Relaxed structures from a DFT study of interstitial Au in BeO (P63mc)

They can include metastable forms and reference structures, such as a clean host or a free molecule. Learned potentials proposed many of the starting structures, and made any amorphous part.

A periodic cell (AuBe112O112, charge -4, net moment 1 μB), relaxed in r2SCAN:
225
Lattice="-1.3454 11.6517 -4.3705 -9.4179 6.991 4.3705 9.4179 -2.3303 8.741" pbc="T T T"
O -1.34 8.554 -2.759
O -2.683 10.855 -2.741
O -0.037 10.894 -2.706
Be -1.364 10.104 -2.192
Be -2.721 12.455 -2.206
O -1.335 5.464 -0.669
O -2.681 7.846 -0.672
O 0.04 3.084 -0.638
O -0.012 7.752 -0.534
O -4.036 10.067 -0.535
O -1.319 10.064 -0.537
O 1.325 10.088 -0.502
O -5.442 12.281 -0.458
O -2.636 12.279 -0.515
O -6.945 14.773 -0.436
Be -1.309 3.878 -0.225
Be -2.719 6.288 -0.223
Be -0.011 1.56 -0.029
Be -0.013 6.207 -0.02
Be -4.026 8.538 -0.021
Be -1.344 8.532 -0.016
Be 1.328 8.533 0.032
Be -5.407 10.795 0
Be -2.666 10.797 0.01
Be -0.008 10.876 0.013
Be 2.682 10.87 -0.001
Be -6.712 13.228 0.044
Be -1.374 13.218 0.017
Be -8.193 15.565 0.033
Be -9.475 17.883 0.006
Be -4.036 12.909 0.136
Be -5.732 15.679 0.207
O -1.276 3.876 1.311
O -2.726 6.444 1.276
O -0.006 1.554 1.632
Be -2.698 3.036 1.62
O -0.042 6.198 1.649
O -4.048 8.571 1.641
O -1.323 8.562 1.641
O -8.049 10.884 1.64
O 2.668 10.87 1.63
O -9.402 13.214 1.616
Be -4.02 14.775 1.599
O 1.327 3.886 1.653
O -5.387 6.245 1.652
O 2.671 6.199 1.668
O -6.724 8.546 1.669
O 1.329 8.534 1.673
O 4.011 8.529 1.657
O -5.391 10.836 1.685
O -2.672 10.835 1.677
O 0.004 10.873 1.666
O -6.733 13.203 1.704
O -1.328 13.179 1.688
O -8.136 15.557 1.7
Be -1.519 5.41 1.823
O -4.032 13.063 1.758
O -5.53 15.586 1.821
Be -2.692 7.772 2.119
Be 4.017 10.075 2.138
Be 1.317 0.795 2.195
Be -0.127 3.113 2.208
Be 2.662 3.12 2.188
Be -3.825 5.393 2.221
Be 1.305 5.423 2.214
Be 4.034 5.432 2.178
Be -0.018 7.737 2.21
Be -5.373 7.75 2.194
Be 2.686 7.758 2.198
Be -6.723 10.088 2.199
Be -4.036 10.086 2.2
Be -1.334 10.081 2.204
Be 1.344 10.09 2.198
Be -8.069 12.426 2.186
Be -5.392 12.402 2.237
Be -2.672 12.402 2.24
Be 0.008 12.421 2.202
Be -9.44 14.762 2.184
Be -8.117 17.105 2.224
Be -6.777 14.756 2.267
O -2.446 5.145 2.947
Au -2.724 3.103 3.693
O 1.35 0.769 3.845
O 4.028 0.788 3.841
O 2.741 3.112 3.832
O 5.396 3.108 3.808
O 4.057 5.439 3.819
O -2.68 7.725 3.79
O -8.083 7.779 3.84
O 2.694 7.763 3.837
O 5.388 7.77 3.803
O 1.361 10.106 3.842
O 4.004 10.074 3.753
O -8.092 12.419 3.84
O 0.168 3.117 3.888
O -6.838 5.463 3.869
O 1.417 5.452 3.864
O -5.423 7.81 3.852
O 0.041 7.779 3.86
O -6.736 10.109 3.851
O -4.028 10.083 3.852
O -1.33 10.075 3.852
O -5.402 12.408 3.878
O -2.665 12.405 3.878
O 0.023 12.409 3.853
O -6.773 14.735 3.895
O -4.342 5.485 3.996
O -4.048 14.741 3.97
Be -2.625 5.966 4.248
Be 5.383 10.787 4.179
Be 5.386 1.548 4.336
Be 4.058 3.891 4.344
Be 5.383 6.23 4.341
Be 6.713 8.548 4.348
Be 2.682 1.562 4.366
Be 1.427 3.902 4.406
Be 2.736 6.222 4.385
Be -5.521 6.276 4.443
Be -4.016 8.485 4.356
Be -1.35 8.481 4.367
Be 4.043 8.545 4.403
Be -6.746 8.567 4.378
Be 1.376 8.569 4.386
Be -8.092 10.87 4.378
Be -5.378 10.864 4.383
Be -2.678 10.854 4.377
Be 0.019 10.862 4.386
Be 2.729 10.887 4.378
Be -6.743 13.191 4.401
Be -4.035 13.232 4.365
Be -1.321 13.184 4.407
Be -5.361 15.507 4.355
Be 0.173 6.289 4.548
O -1.075 5.495 4.611
Be -1.059 3.945 4.679
O 5.429 10.715 5.71
O 6.743 3.892 5.945
O 5.375 1.549 5.964
O 2.688 1.557 6.01
O 4.046 3.886 5.976
O 2.749 6.191 6.029
O 5.398 6.199 5.974
O 4.052 8.427 5.975
O -4.043 8.54 6.016
O -1.326 8.525 6.024
O -6.751 8.567 6.03
O 1.399 8.602 6.031
O -5.385 10.864 6.025
O -2.679 10.856 6.021
O 0.026 10.875 6.027
O 2.733 10.933 6.015
O -4.036 13.175 6.038
O -1.337 13.188 6.039
O 1.355 13.225 6.034
O -2.674 15.521 6.01
O 1.399 3.888 6.068
O -2.765 6.219 6.121
O -5.475 6.264 6.101
O 0.228 6.342 6.215
O -1.221 3.836 6.304
Be -1.283 5.483 6.321
Be 4.022 0.764 6.517
Be 6.723 0.758 6.467
Be 5.383 3.119 6.456
Be 8.088 3.118 6.468
Be 4.071 5.438 6.541
Be 6.732 5.472 6.474
Be -2.695 7.731 6.545
Be 2.75 7.782 6.542
Be 5.361 7.784 6.527
Be -4.033 10.083 6.534
Be -1.32 10.083 6.535
Be -2.688 12.421 6.542
Be -4.033 14.758 6.513
Be -1.346 14.759 6.543
Be 2.72 3.107 6.571
Be 1.434 5.443 6.634
Be -4.071 5.467 6.613
Be -5.407 7.787 6.569
Be 0.076 7.83 6.614
Be 1.433 10.14 6.562
Be 0.041 12.439 6.557
Be 2.922 12.463 6.638
Be 0.064 3.071 6.671
Be 4.212 10.692 6.797
O 5.373 3.149 8.039
O 8.115 -1.576 8.106
O 4.021 0.764 8.129
O 6.72 0.764 8.075
O 2.73 3.093 8.215
O 4.058 5.428 8.197
O -1.32 5.462 8.243
O 2.678 7.713 8.21
O -2.685 7.784 8.204
O 0.02 7.809 8.244
O -1.333 10.099 8.181
O 1.357 10.1 8.212
O -2.699 12.427 8.182
O -0.064 12.427 8.2
O -1.373 14.757 8.198
O 0.07 3.063 8.287
O -4.059 5.447 8.259
O 1.395 5.398 8.262
Be 5.345 1.613 8.558
Be -1.364 3.878 8.663
Be -2.667 6.193 8.697
Be 0.011 6.199 8.705
Be -1.337 8.546 8.715
Be 1.375 8.554 8.738
Be -2.678 10.878 8.689
Be 0.019 10.88 8.711
Be -1.37 13.212 8.713
Be 2.725 1.546 8.776
Be 1.384 3.859 8.789
Be 4.072 3.878 8.764
Be 2.709 6.188 8.763
O 5.33 1.685 10.086
O -1.335 8.544 10.348
O 1.356 3.882 10.421
O -2.691 6.198 10.359
O 0.029 6.211 10.358
Be -1.317 5.414 10.85
Be 2.728 3.106 10.949
Be 1.354 5.432 10.925
Be 0.032 7.75 10.859

A periodic cell (AuBe52O52, charge +3), relaxed in r2SCAN with forces of up to 0.20 eV/Å left:
105
Lattice="6.7271 6.991 0 -2.6908 9.3213 0 4.0363 2.3303 8.741" pbc="T T T"
O -0.951 8.906 1.534
O 3.905 12.681 1.533
O 5.445 6.224 1.641
O -0.293 6.367 1.614
O 1.447 8.505 1.634
O 4.048 8.513 1.617
O 6.765 8.53 1.641
O 2.658 10.76 1.641
O 5.418 10.758 1.64
O 0.088 10.984 1.621
O 1.343 3.901 1.653
O 4.059 3.897 1.65
O 2.716 6.189 1.657
Au 4.58 14.428 1.772
Be 5.357 7.837 2.02
Be -1.215 10.317 2.102
Be 2.726 3.151 2.176
Be 1.518 5.343 2.246
Be 4.082 5.406 2.2
Be 2.741 7.737 2.181
Be 0.182 7.87 2.229
Be 4.019 10.045 2.164
Be 1.36 10.061 2.172
Be 6.751 10.083 2.188
Be 5.34 12.187 2.224
Be 2.563 12.278 2.208
Be 6.687 6.882 3.352
O 2.678 3.09 3.825
O 1.341 5.429 3.809
O 4.027 5.414 3.842
O 2.719 7.748 3.828
O 5.454 7.713 3.798
O 7.985 7.709 3.793
O 0.027 7.759 3.837
O 1.329 10.075 3.825
O 4.042 10.063 3.814
O 6.73 10.104 3.838
O 2.676 12.412 3.833
O 5.356 12.406 3.816
O 4.022 14.843 4.064
Be 1.35 3.878 4.386
Be 4.018 3.856 4.379
Be 2.68 6.205 4.38
Be 1.387 8.534 4.384
Be 4.015 8.543 4.368
Be 0.05 10.89 4.38
Be 2.696 10.852 4.364
Be 5.365 10.859 4.384
Be 4.015 13.165 4.404
Be 6.725 13.169 4.359
Be 6.723 8.668 4.475
Be 5.515 15.461 4.531
Be 5.234 6.117 4.555
O 4.03 3.879 6.004
O 2.685 6.189 6.002
O 1.352 8.518 6.008
O 4.054 8.524 5.988
O 6.726 8.537 6.039
O 9.409 8.533 5.994
O 2.698 10.868 5.997
O 5.39 10.864 6
O 8.069 10.863 6.01
O 4.044 13.204 6.013
O 6.721 13.18 5.984
O 5.346 6.216 6.097
O 5.409 15.536 6.07
Be 2.69 3.107 6.529
Be 2.706 7.734 6.508
Be 1.355 10.079 6.489
Be 4.055 10.086 6.502
Be 2.692 12.446 6.506
Be 5.381 12.411 6.544
Be 8.065 12.414 6.539
Be 6.729 14.71 6.543
Be 4.004 5.415 6.59
Be 5.371 7.773 6.597
Be 8.081 7.766 6.576
Be 6.729 10.104 6.567
Be 4.034 14.754 6.582
O 2.694 7.723 8.147
O 4.057 10.095 8.141
O 2.706 12.477 8.137
O 8.081 17.074 8.143
O 4.032 5.424 8.214
O 6.727 5.461 8.206
O 5.356 7.788 8.249
O 8.086 7.77 8.209
O 6.741 10.084 8.194
O 9.433 10.09 8.186
O 5.376 12.403 8.188
O 8.067 12.409 8.185
O 6.683 14.701 8.152
Be 2.794 10.966 8.523
Be 8.032 15.373 8.544
Be 9.425 8.546 8.647
Be 4.053 3.885 8.679
Be 5.373 6.22 8.726
Be 6.732 8.542 8.733
Be 3.986 8.561 8.66
Be 5.411 10.858 8.706
Be 8.07 10.867 8.691
Be 4.072 13.24 8.691
Be 6.712 13.151 8.723
Be 9.415 13.158 8.714
Be 5.382 15.533 8.724

A periodic cell (AuBe52O52, charge +3), relaxed in r2SCAN with forces of up to 0.22 eV/Å left:
105
Lattice="6.7271 6.991 0 -2.6908 9.3213 0 4.0363 2.3303 8.741" pbc="T T T"
Be -0.001 1.542 0.011
Be 5.376 6.174 0.018
Be -1.342 8.499 0.017
Be 4.047 13.134 0.02
O 1.372 3.869 1.629
O 4.044 3.863 1.637
O 0.005 6.173 1.632
O 2.695 6.211 1.642
O 5.387 6.172 1.638
O -1.356 8.501 1.644
O 1.319 8.494 1.604
O 4.054 8.494 1.601
O 6.707 8.525 1.635
O 2.697 10.819 1.636
O -0.048 10.87 1.608
O 5.451 10.858 1.572
O 4.048 13.141 1.648
Be 1.208 10.022 1.993
Be 4.206 10.022 1.994
Be 2.693 3.093 2.123
Be 4.035 5.437 2.135
Be 2.686 7.766 2.101
Be -1.403 10.05 2.14
Be 2.697 12.408 2.113
Be 1.354 5.42 2.155
Be -0.029 7.701 2.155
Be 5.398 7.707 2.16
Be 6.781 10.077 2.161
Be 5.407 12.383 2.163
Be 4.033 14.698 2.172
O 0.846 9.913 3.735
O 4.556 9.905 3.723
O 2.725 3.075 3.829
O 1.372 5.437 3.826
O 4.019 5.454 3.807
O 5.424 7.646 3.819
O -0.076 7.653 3.819
O 7.949 7.697 3.802
O 2.681 7.934 3.807
O 6.864 10.071 3.827
O 2.67 12.407 3.814
O 5.398 12.357 3.828
O 4.016 14.658 3.829
Au 2.713 10.214 3.981
Be 4.025 3.957 4.2
Be -0.258 10.857 4.279
Be 5.325 15.462 4.346
Be 1.391 3.89 4.367
Be 5.416 6.139 4.359
Be 2.685 6.158 4.382
Be 1.14 8.405 4.407
Be 4.223 8.399 4.408
Be 6.705 8.509 4.353
Be 5.578 10.873 4.397
Be 4.073 13.132 4.375
Be 6.712 13.14 4.363
Be 1.436 11.621 5.509
O 4.056 3.783 5.975
O 2.711 6.187 5.992
O 5.391 6.172 6.004
O 1.321 8.494 6.018
O 4.056 8.523 6.003
O 6.742 8.52 6.005
O 5.388 10.847 6.021
O 0.084 10.908 5.973
O 8.076 10.869 6.019
O 4.067 13.173 6.03
O 6.732 13.168 6.017
O 5.391 15.516 6.002
O 2.611 10.891 6.213
Be 4.061 5.448 6.549
Be 2.706 7.73 6.546
Be 4.054 14.744 6.549
Be 5.408 7.728 6.567
Be 8.021 7.707 6.564
Be 4.082 10.058 6.592
Be 6.725 10.066 6.558
Be 5.411 12.394 6.565
Be 8.07 12.421 6.556
Be 6.697 14.697 6.573
Be 1.329 9.919 6.713
Be 9.31 10.146 6.651
Be 2.841 12.484 6.711
O 4.055 5.398 8.159
O 6.739 5.419 8.183
O 2.701 7.742 8.167
O 5.391 7.738 8.189
O 8.084 7.744 8.179
O 4.036 10.058 8.197
O 6.731 10.065 8.185
O 9.423 10.066 8.207
O 5.379 12.396 8.208
O 8.09 12.398 8.195
O 6.728 14.715 8.209
O 2.699 12.416 8.251
O 8.055 17.024 8.257
Be 5.397 6.193 8.722
Be 4.043 8.504 8.734
Be 6.725 8.519 8.725
Be 5.378 10.826 8.705
Be 8.065 10.837 8.714
Be 4.039 13.21 8.731
Be 6.734 13.158 8.688
Be 9.456 13.189 8.685
Be 5.386 15.509 8.72

A periodic cell (AuBe52O52, charge -1), relaxed in r2SCAN with forces of up to 0.41 eV/Å left:
105
Lattice="6.7271 6.991 0 -2.6908 9.3213 0 4.0363 2.3303 8.741" pbc="T T T"
Be 0.023 1.543 0.029
Be 1.348 3.896 0.009
Be -0.03 6.219 0.033
Be 1.403 8.548 0.032
Be 4.031 8.584 0.02
Be 5.41 10.82 0.029
Be 0.051 10.953 0.018
Be 1.372 13.242 0.022
Be 2.589 6.233 0.057
Be 2.664 10.793 0.078
Be 5.069 6.378 0.174
Be -1.027 8.733 0.247
Be 4.01 12.854 0.173
O 1.33 3.904 1.657
O 4.048 3.907 1.685
O -0.026 6.212 1.683
O 2.638 6.219 1.702
O 1.372 8.545 1.693
O 6.736 8.55 1.678
O 4.057 8.558 1.668
O 2.688 10.828 1.736
O 0.024 10.92 1.682
O 5.392 10.856 1.689
O 5.304 6.274 1.754
O -1.226 8.621 1.818
O 4.036 13.109 1.753
Be 4.043 14.764 2.092
Be 2.695 3.167 2.171
Be 1.318 5.448 2.225
Be 3.999 5.44 2.241
Be 2.728 7.759 2.182
Be 1.34 10.092 2.224
Be 4.045 10.088 2.233
Be 6.738 10.098 2.219
Be 2.661 12.404 2.242
Be 0.036 7.752 2.252
Be 5.392 7.801 2.257
Be -1.329 10.151 2.251
Be 5.392 12.403 2.259
O 2.675 3.204 3.77
O 0.008 7.736 3.847
O 2.778 7.727 3.773
O 8.053 7.8 3.846
O 3.987 14.729 3.756
O 4.033 5.435 3.868
O 1.331 5.46 3.869
O 5.406 7.781 3.884
O 1.326 10.087 3.871
O 4.049 10.092 3.869
O 6.73 10.112 3.868
O 2.665 12.416 3.869
O 5.382 12.42 3.887
Be 1.415 8.435 4.27
Be -0.065 10.995 4.272
Be 5.321 15.505 4.323
Be 1.334 3.92 4.397
Be 4.027 3.894 4.399
Be 2.703 6.203 4.396
Be 5.388 6.206 4.383
Be 4.058 8.538 4.407
Be 6.74 8.556 4.435
Be 2.704 10.875 4.382
Be 5.386 10.876 4.419
Be 4.019 13.211 4.381
Be 6.717 13.215 4.436
O 2.64 1.854 5.785
O 1.584 8.357 5.777
O 5.14 15.4 5.854
O 2.712 6.167 6.044
O 5.333 6.216 6.042
Be 1.099 9.946 5.969
O 2.697 10.858 6
O 8.039 10.944 6.043
O 3.998 13.157 6.035
O 4.057 3.912 6.051
O 4.086 8.541 6.053
O 6.734 8.558 6.065
O 5.382 10.876 6.053
O 6.707 13.221 6.067
Be 2.677 3.189 6.533
Be 2.75 7.721 6.535
Be 3.966 14.723 6.538
Be 4.038 5.431 6.583
Be 8.15 7.721 6.561
Be 5.409 7.768 6.583
Be 4.037 10.093 6.58
Be 6.737 10.103 6.582
Be 2.68 12.399 6.576
Be 5.372 12.438 6.576
Be 8.051 12.469 6.585
Be 6.685 14.854 6.555
O 6.753 16.327 6.888
O 4.051 5.419 8.242
O 6.743 5.477 8.219
O 2.706 7.686 8.231
O 5.331 7.771 8.237
O 6.741 10.122 8.243
O 9.383 10.158 8.225
O 5.377 12.407 8.241
O 8.073 12.428 8.248
Au 8.174 17.151 8.164
O 4.146 10.109 8.251
O 2.773 12.521 8.254
O 7.912 7.842 8.361
O 6.689 14.594 8.382

A periodic cell (AuBe52O52, charge -1), relaxed in r2SCAN with forces of up to 0.45 eV/Å left:
105
Lattice="6.7271 6.991 0 -2.6908 9.3213 0 4.0363 2.3303 8.741" pbc="T T T"
Be 0.005 10.945 0.002
O 0.942 4.198 1.107
O 2.765 6.159 1.615
O 5.414 6.267 1.623
O 1.396 8.617 1.599
O 4.028 8.55 1.616
O 6.735 8.648 1.608
O -1.38 8.722 1.636
O 0.068 10.874 1.638
O 2.688 10.926 1.633
O 5.258 10.891 1.625
O 3.98 13.272 1.604
O 4.046 3.896 1.654
Au 0.166 6.225 1.653
Be 2.696 7.742 2.149
Be 5.406 7.839 2.143
Be 6.901 10.215 2.15
Be 1.343 0.936 2.176
Be 1.787 4.873 2.249
Be 4.121 5.455 2.161
Be 1.406 10.105 2.168
Be 4.008 10.095 2.164
Be 2.705 12.48 2.172
Be 4.072 14.83 2.157
Be -0.046 8.127 2.275
Be 5.108 12.341 2.259
Be 2.98 2.912 2.489
O 1.674 3.489 2.929
O 4.066 5.432 3.809
O 2.712 7.743 3.792
O 5.379 7.794 3.796
O 8.092 7.861 3.831
O 1.415 9.956 3.796
O 3.971 10.124 3.812
O 2.898 12.505 3.791
O 4.071 14.833 3.812
O 1.323 5.554 3.911
O -0.023 7.888 3.898
O 6.49 10.127 3.92
O 5.373 12.469 3.87
O 3.369 2.773 4.002
Be 2.699 6.217 4.342
Be 5.394 6.253 4.313
Be 4.019 8.582 4.3
Be 6.713 8.623 4.333
Be 2.631 10.94 4.318
Be 7.859 10.948 4.292
Be 4.237 3.891 4.416
Be 1.388 8.516 4.369
Be 0.113 10.784 4.431
Be 5.274 10.915 4.389
Be 4.106 13.29 4.378
Be 6.716 13.288 4.361
Be 5.37 15.638 4.382
O 4.09 3.936 6.026
O 2.693 6.244 5.964
O 5.387 6.254 5.951
O 1.351 8.57 6.008
O 4.017 8.602 5.95
O 6.76 8.591 5.962
O 2.665 10.942 5.978
O 5.36 10.94 6.026
O 8.083 10.889 5.952
O 4.052 13.266 6.016
O 6.719 13.257 6.022
O 5.374 15.587 6.016
O 9.429 8.524 6.061
Be 5.412 7.834 6.387
Be 2.715 3.131 6.481
Be 4.016 5.465 6.476
Be 2.669 7.774 6.472
Be 6.728 10.134 6.505
Be 4.011 10.191 6.466
Be 8.075 12.453 6.505
Be 4.045 14.804 6.526
Be 6.723 14.802 6.547
Be 8.075 7.803 6.553
Be 1.362 10.127 6.555
Be 2.708 12.484 6.556
Be 5.384 12.485 6.553
O 5.416 7.882 7.952
O 3.963 5.445 8.05
O 2.662 7.787 8.091
O 4.017 10.208 8.088
O 6.719 5.487 8.153
O 8.081 7.793 8.194
O 6.728 10.131 8.17
O 9.419 10.128 8.168
O 2.701 12.495 8.19
O 5.384 12.488 8.187
O 8.053 12.453 8.161
O 6.72 14.803 8.19
O 8.096 17.132 8.197
Be 4.022 8.616 8.301
Be 5.307 6.303 8.445
Be 4.03 3.956 8.692
Be 6.728 8.561 8.677
Be 9.428 8.588 8.711
Be 5.384 10.928 8.691
Be 8.073 10.905 8.701
Be 2.695 10.953 8.728
Be 6.73 13.246 8.719
Be 9.417 13.234 8.719
Be 5.358 15.562 8.74
Be 8.078 15.576 8.707

A periodic cell (AuBe112O112, charge -3), relaxed in r2SCAN with forces of up to 0.21 eV/Å left:
225
Lattice="-1.3454 11.6517 -4.3705 -9.4179 6.991 4.3705 9.4179 -2.3303 8.741" pbc="T T T"
O -1.359 8.546 -2.709
O -2.663 10.863 -2.734
O 0.003 10.892 -2.72
O -3.929 13.187 -2.741
Be -1.342 10.087 -2.211
Be -2.632 12.415 -2.215
O -1.353 10.095 -0.57
O 1.345 10.111 -0.56
O -2.671 12.428 -0.57
O -0.002 3.11 -0.505
O -1.357 5.435 -0.513
O -2.687 7.766 -0.515
O -0.016 7.763 -0.549
O -4.006 10.075 -0.518
O -5.266 12.376 -0.453
Be -6.723 13.256 -0.531
O -6.695 14.927 -0.359
Be 1.35 8.511 -0.071
Be -0.023 10.896 -0.094
Be 0.011 1.559 -0.006
Be -1.359 3.888 0.005
Be -2.697 6.211 0.004
Be -0.002 6.215 -0.008
Be -4.024 8.544 0.011
Be -1.337 8.545 -0.012
Be -5.363 10.86 0.045
Be -2.685 10.88 -0.019
Be -4.011 13.214 0.033
Be -8.086 15.595 0.07
O 1.352 8.495 1.537
O -0.047 10.914 1.499
O -1.412 13.269 1.521
O 0.033 1.569 1.637
O 1.346 3.907 1.645
O 4.059 8.506 1.586
O -1.331 8.57 1.642
O -2.69 10.899 1.632
O 2.72 10.881 1.551
O -3.996 3.946 1.668
O -1.344 3.898 1.652
O 0 6.228 1.656
O 2.702 6.221 1.652
O -5.339 6.3 1.667
O -2.67 6.25 1.657
O -6.71 8.554 1.667
O -4.011 8.577 1.664
O -8.073 10.826 1.736
O -5.374 10.868 1.685
O -9.454 13.199 1.688
O -4.03 13.221 1.664
O -8.075 15.564 1.71
O -5.344 15.557 1.686
O -6.719 13.208 1.766
Be 1.303 10.068 1.91
Be 4.133 10.053 2.022
Be -0.043 12.516 1.975
Be -1.347 10.126 2.145
Be -8.066 12.46 2.138
Be 1.36 0.795 2.154
Be -2.7 3.098 2.183
Be 0.003 3.133 2.161
Be 2.685 3.137 2.17
Be -4.013 5.488 2.187
Be -1.338 5.454 2.182
Be 1.355 5.466 2.182
Be 4.051 5.459 2.188
Be -5.351 7.81 2.195
Be -2.668 7.799 2.19
Be 0.02 7.789 2.188
Be 2.71 7.783 2.172
Be -6.715 10.102 2.22
Be -4.022 10.126 2.197
Be -5.411 12.455 2.181
Be -2.692 12.453 2.168
Be -9.427 14.736 2.156
Be -6.721 14.728 2.158
Be -4.023 14.761 2.191
Be -8.067 17.098 2.177
O 1.246 10.05 3.426
O -0.152 12.601 3.479
O 4.208 10.081 3.564
O 1.345 0.81 3.781
O 4.033 0.791 3.796
O -2.68 3.116 3.842
O -0.001 3.146 3.797
O 2.671 3.142 3.807
O 5.312 3.117 3.841
O -4.004 5.489 3.847
O -1.337 5.462 3.831
O 1.353 5.471 3.834
O 4.035 5.46 3.838
O 5.495 7.708 3.798
O -8.057 7.798 3.838
O -5.355 7.809 3.847
O -2.67 7.805 3.838
O 0.001 7.798 3.842
O 2.672 7.808 3.823
O -4.017 10.118 3.843
O -1.33 10.144 3.815
Be 2.699 10.736 3.791
O -2.707 12.438 3.818
O -6.715 14.76 3.821
O -4.021 14.753 3.826
O -6.708 5.536 3.894
O -6.713 10.112 3.859
O -8.083 12.433 3.859
O -5.37 12.429 3.858
Be 0.073 11.019 3.973
Be 4.049 -0.765 4.307
Be -0.02 1.591 4.297
Be 2.696 1.588 4.308
Be 6.727 8.515 4.333
Be -6.726 13.208 4.348
Be -1.345 13.227 4.3
Be -5.376 15.506 4.338
Be 5.377 1.564 4.354
Be -3.996 3.934 4.434
Be -1.343 3.906 4.354
Be 1.341 3.918 4.357
Be 4.006 3.912 4.374
Be -8.067 6.238 4.37
Be 5.41 6.244 4.352
Be -5.359 6.252 4.383
Be -2.669 6.251 4.366
Be 0.014 6.257 4.368
Be 2.709 6.278 4.371
Be -6.712 8.565 4.368
Be -4.014 8.577 4.373
Be -1.313 8.594 4.384
Be 1.398 8.707 4.375
Be -8.073 10.898 4.367
Be -5.366 10.896 4.376
Be -2.661 10.896 4.382
Be -4.029 13.201 4.378
Be 1.284 12.96 4.475
Be 3.638 8.945 4.59
O 0.755 11.619 5.144
O 2.705 1.59 5.914
Au 2.594 10.756 5.887
O 5.399 1.566 5.992
O -1.348 3.898 6.001
O 1.34 3.895 6.005
O 4.021 3.89 6.024
O -5.364 6.231 6.028
O -2.691 6.215 6.014
O -0.017 6.19 6.024
O 2.69 6.215 6.029
O 5.404 6.175 6.026
O -1.396 8.511 6.046
O -6.716 8.564 6.01
O -4.042 8.557 6.021
O -5.391 10.889 6.022
O -2.725 10.857 6.035
O -4.012 13.189 6.016
O -1.308 13.179 5.971
O -2.666 15.529 6.004
O 6.686 3.89 6.09
O 4.121 8.42 6.095
O 1.249 8.456 6.117
O 1.45 13.458 6.147
Be 0.128 12.255 6.433
Be 4.031 0.815 6.468
Be -0.006 3.125 6.532
Be -1.348 5.426 6.545
Be 5.433 7.701 6.544
Be -5.376 7.784 6.537
Be -1.302 14.721 6.54
Be 6.722 0.762 6.567
Be 2.682 3.104 6.58
Be 5.361 3.11 6.583
Be 8.072 3.107 6.556
Be -4.025 5.437 6.555
Be 1.349 5.441 6.556
Be 4.041 5.44 6.557
Be 6.731 5.429 6.573
Be -2.716 7.748 6.555
Be -0.067 7.71 6.594
Be 2.689 7.761 6.606
Be -4.069 10.119 6.564
Be -2.639 12.417 6.559
Be -4.008 14.742 6.593
Be -1.532 9.999 6.749
Be 4.288 9.952 6.673
O -0.229 10.697 6.839
Be 2.675 12.704 6.784
Be 1.015 9.853 6.919
O 4.055 0.775 8.069
O 8.118 -1.554 8.186
O 6.724 0.773 8.214
O -0.016 3.149 8.181
O 2.69 3.135 8.199
O 5.37 3.099 8.225
O -4.029 5.428 8.187
O -1.342 5.43 8.188
O 4.05 5.444 8.212
O 1.35 5.451 8.207
O -2.731 7.728 8.196
O -2.662 12.391 8.215
O -1.305 14.766 8.194
O -0.038 7.744 8.26
O 2.701 7.749 8.256
O 0.041 12.505 8.318
O -1.585 9.961 8.422
O 1.351 9.988 8.457
Be -0.085 10.874 8.563
Be 6.753 -0.798 8.693
Be 5.344 1.527 8.743
Be -1.339 3.882 8.741
Be 1.366 3.874 8.733
Be -2.679 6.203 8.702
Be -1.311 13.203 8.735
Be 4.014 3.871 8.753
Be 0 6.199 8.753
Be 2.705 6.204 8.753
Be -1.402 8.482 8.834
Be -2.77 10.869 8.822
Be 1.354 8.486 8.866
O -2.632 6.223 10.315
O 1.348 3.933 10.39
O 0.013 6.211 10.4
O -1.348 8.505 10.463
Be -1.319 5.418 10.914
Be 1.351 5.453 10.928
Be 2.709 3.234 10.977
Be -0.003 7.754 10.97
